Computed values

r2SCAN gives TaWC2 (P4/mmm) (+3.6% biaxial strain in the (100) plane, other dimensions held) a near-Fermi-level density of states (DOS, window half-width ≈ 0.2 eV) of 0.439 states/eV per atom, a ⟨vF⟩ of 7.698 10⁵ m/s and a direction-averaged in-plane stress σip (positive for tension) of 25.29 GPa.
PBEsol predicts that LaMn2Si2 (I4/mmm) (+3% biaxial strain in the (001) plane) has a near-Fermi-level density of states (DOS, window half-width ≈ 0.2 eV) of 0.646 states/eV per atom, a spin polarization ratio near the Fermi energy of -24.79 %, a maximum local spin moment of 1.768 Bohr magnetons, a ΔE vs. the undeformed cell of 17.33 meV per atom and a direction-averaged in-plane stress σip (positive for tension) of 5.713 GPa. As measured, unstrained LaMn2Si2 (I4/mmm) has an ordered moment of 2.4 μB (for Mn, 2 K, neutron diffraction).
PBEsol gives a nanosheet of MoReS4 a near-Fermi-level density of states (DOS, window half-width ≈ 0.2 eV) of 0.496 states/eV per atom.
RPBE predicts that NiAs2S6 (P-31m, No. 162) has a near-Fermi-level density of states (DOS, window half-width ≈ 0.2 eV) of 0.935 states/eV per atom.